DFT results

AlBO4Zn (I-4, #82) (under 4 GPa) was studied in GGA-PBEsol (remark: without LO-TO splitting), where its maximum zone-center phonon frequency (no LO-TO splitting) equals 957 cm^-1. Pd5Si (R32, #155) was studied in r²SCAN (remark: without LO-TO splitting), where its maximum zone-center phonon frequency (no LO-TO splitting) equals 239 cm^-1. Within GGA-PBEsol, AlSr5 (R32, #155) (remark: without LO-TO splitting) is found to have a maximum zone-center phonon frequency (no LO-TO splitting) of 131 cm^-1. Within HSE, Ba2Nb2O7 (C2/m, #12) (under 8 GPa) (remark: without LO-TO splitting) is found to have a maximum zone-center phonon frequency (no LO-TO splitting) of 901 cm^-1. CdI2-type S2Si was studied in PBEsol+D3(BJ) (remark: without LO-TO splitting), where its maximum zone-center phonon frequency (no LO-TO splitting) equals 586 cm^-1. In the lab, S2Si (bulk chain structure of edge-sharing tetrahedra, Ibam) shows a highest zone-centre phonon of 630 cm⁻¹ (Raman). Within r²SCAN, Al3As2Sb (P63mc) (remark: without LO-TO splitting) is found to have a maximum zone-center phonon frequency (no LO-TO splitting) of 383 cm^-1. C3Ge3Si2 (Fmm2, #42) was studied in PET-MAD-S 1.6 (machine-learned potential) (remark: without LO-TO splitting), where its maximum zone-center phonon frequency (no LO-TO splitting) equals 734 cm^-1. Cl2I4K2Ti (C2/m, #12) (fixed K2HfCl2I4 cell) was studied in PBE0 (remark: without LO-TO splitting), where its maximum zone-center phonon frequency (no LO-TO splitting) equals 362 cm^-1. hexagonal O2SY2 was studied in MACE-MPA-0 (machine-learned potential) (remark: without LO-TO splitting), where its maximum zone-center phonon frequency (no LO-TO splitting) equals 410 cm^-1. Within GGA-PBEsol, Ba2O6WZn (Fm-3m, #225) (biaxially strained by +3.6% in the (110) plane, cell otherwise fixed) (remark: without LO-TO splitting) is found to have a maximum zone-center phonon frequency (no LO-TO splitting) of 753 cm^-1. Experiment gives unstrained Ba2O6WZn (Fm-3m) a highest zone-centre phonon of 822 cm⁻¹ (powder, Raman). Within GFN1-xTB (tight binding), PbTe2 (I4/mcm) (+2.25% shear strain between [110] and [001]) (remark: without LO-TO splitting) is found to have a maximum zone-center phonon frequency (no LO-TO splitting) of 224 cm^-1. Within GGA-PBEsol, Rb2Se (Fdd2) (remark: without LO-TO splitting) is found to have a maximum zone-center phonon frequency (no LO-TO splitting) of 115 cm^-1. OSZn2 (Cm, #8) was studied in SevenNet-l3i5 (machine-learned potential) (remark: without LO-TO splitting), where its maximum zone-center phonon frequency (no LO-TO splitting) equals 451 cm^-1. Ag3Al2Au3 (P-62m, #189) was studied in EAM (force field) (remark: without LO-TO splitting), where its maximum zone-center phonon frequency (no LO-TO splitting) equals 251 cm^-1. Within SevenNet-0 (machine-learned potential), Al2Mo5Pt (P-4m2, #115) (remark: without LO-TO splitting) is found to have a maximum zone-center phonon frequency (no LO-TO splitting) of 309 cm^-1. Ca6AgAuIn4 (I4/mmm) was studied in PET-OMat-S (machine-learned potential) (remark: doubtful: it relaxed to a cell whose proportions differ from the given one's by over 8%; without LO-TO splitting), where its maximum zone-center phonon frequency (no LO-TO splitting) equals 191 cm^-1.